Simulation summary

1. AlGaN$_{2}$ (P4/mmm), under biaxial strain of -0.8% in the (001) plane: DFT (LDA) ΔE vs. the undeformed cell 1.683 meV atom⁻¹, mean in-plane stress σ$_{∥}$ (positive = tensile) -3.944 GPa
2. MgZnSiO4 (Imma), -0.8% biaxial strain in the (001) plane: DFT (PBEsol) maximum first-shell Zn–neighbour separation r$_{max}$ 2.165 Å, out-of-plane strain ε$_{⊥}$ for the (001) orientation 0.879 %
3. t-tellurium, under uniaxial strain of -0.75% in the [11$\bar{2}$0] direction: DFT (PBE) ΔE vs. the undeformed cell 0.134 meV atom⁻¹, applied uniaxial stress (σ > 0 for tension) -0.160 GPa
4. ScInN$_{2}$ (P3m1): DFT (r2SCAN) hole effective mass (harmonic mean over directions) 0.580 m0
5. sodium metaantimonate (Cmcm): MACE-MPA-0 (machine-learned potential) atomic volume 11.8 Å³ per atom [lab value: NaSbO3 (R-3): volume 12.92 Å³/atom (diffraction)]
6. Zn$_{2}$OSe (P$\bar{6}$m2), under 6 GPa: PET-OMat-S (machine-learned potential) atomic volume 17.1 Å³ per atom
7. Li3In (Fm-3m), +3% uniaxial strain along [110]: SevenNet-0 (machine-learned potential) ΔE vs. the undeformed cell 0.801 meV atom⁻¹, applied uniaxial stress (σ > 0 for tension) 0.590 GPa
8. Hf2ZrTiO8 (Cm), at 8 GPa: DFT (r2SCAN) atomic volume 12.9 Å³ per atom
9. SiGe$_{5}$ (I$\bar{4}$m2): PET-OMAD-S (machine-learned potential) (remark: without LO-TO splitting) ω$_{max}$(Γ) 382 1/cm
10. PbAg$_{2}$GeSe$_{4}$ (I$\bar{4}$): DFT (PBE) (remark: doubtful: it includes the strain energy of another functional's geometry) formation enthalpy -0.23 eV/atom
11. LaNiCu12 (Fm-3c): DFT (PBE) maximum local spin moment 0.000 μB
12. CuCdO$_{2}$ (R3m), under uniaxial strain of -0.5% in the [0001] direction: DFT (LDA) theoretical bandgap energy 0.00 eV
13. TiZrPbCaO$_{6}$ (Pmm2): DFT (PBEsol) hole effective mass (harmonic mean over directions) 0.535 m0, Voigt–Reuss–Hill shear modulus 38.05 GPa, Hill-averaged Young's modulus 102.4 GPa
14. NbTaK$_{2}$O$_{6}$ (Fm$\bar{3}$m): DFT (PBE) ρ 5.702 g/cm³, average nearest-neighbor distance ⟨d$_{NN}$⟩ 2.179 Å, a 8.052 Å, ⟨d⟩ from the K site to its 3 NNs 2.847 Å
15. CuCoMo$_{2}$ (Pmm2), under 8 GPa: DFT (PBEsol) N(E$_{F}$) 0.882 states/eV per atom, mean Fermi speed 3.158 10⁵ m/s
16. Mg4ZrN4 (P-43m), +0.5% biaxial strain in the (001) plane: TPSS theoretical direct band gap 2.723 eV
17. W$_{2}$Ta$_{2}$Se$_{7}$Te (P1), under uniaxial strain of +1.6% in the [001] direction: rev-vdW-DF2 (remark: doubtful) mean density of states in a window of roughly ±0.4 eV centred on E$_{F}$ 0.478 states/eV per atom
18. AlGa$_{2}$Sc$_{3}$N$_{6}$ (Cm), (100)-plane biaxial strain: +1.6%, cell clamped out of plane: DFT (PBE) conduction-band effective mass 0.31 m0
19. HgCdMg$_{2}$Te$_{4}$ (Cm), under biaxial strain of -1.5% in the (001) plane: MACE-MPA-0 (machine-learned potential) atomic volume 35.3 Å³ per atom
20. rock-salt HfC (Fm-3m): SCAN atomic volume 12.4 Å³ per atom
21. Zn$_{5}$Ge$_{3}$O$_{8}$ (Cm), under 1 GPa: rev-vdW-DF2 atomic volume 11.6 Å³ per atom
22. In$_{4}$Sb$_{3}$P (P$\bar{4}$3m): optB88-vdW bulk elastic modulus 42 GPa
23. bismuth(III) telluride, 2D sheet, ε$_{biax}$ = +0.75% in plane: DFT (PBE) ionization energy 5.46 eV
24. Pb2SbBr (P3m1), +1.5% biaxial strain in the (0001) plane: DFT (PBE) ΔE vs. the undeformed cell 1.673 meV atom⁻¹, mean in-plane stress σ$_{∥}$ (positive = tensile) 0.460 GPa
25. RuTe2 (Pa-3): DFT (r2SCAN) bulk elastic modulus 120 GPa
26. B2 ZnAu: rVV10 (remark: without LO-TO splitting) ω$_{max}$(Γ) 126 1/cm
27. GaB$_{2}$N$_{2}$P (P3m1): GW (G₀W₀@PBE) theoretical direct band gap 2.426 eV
28. Al$_{4}$P$_{3}$As (Amm2): PET-OMat-S (machine-learned potential) Voigt–Reuss–Hill shear modulus 44.74 GPa, Hill-averaged Young's modulus 112.9 GPa
29. MoW$_{3}$Se$_{4}$Te$_{4}$ (Cm), under biaxial strain of +0.8% in the (100) plane: HSE06@PBE theoretical bandgap energy 1.00 eV
30. TiHfLaLiO$_{6}$ (F$\bar{4}$3m), under 5 GPa: DFT (r2SCAN) (remark: doubtful) hole effective mass (harmonic mean over directions) 1.395 m0
31. InAl$_{3}$N$_{4}$ (I4/mmm): DFT (LDA) (remark: doubtful) conduction-band effective mass 0.33 m0
32. 1T-palladium diselenide, under 3 GPa: DFT (LDA) theoretical bandgap energy 0.00 eV [lab value: PdSe2 (Pbca) at ambient pressure: band gap 0.4 eV (thermal gap)]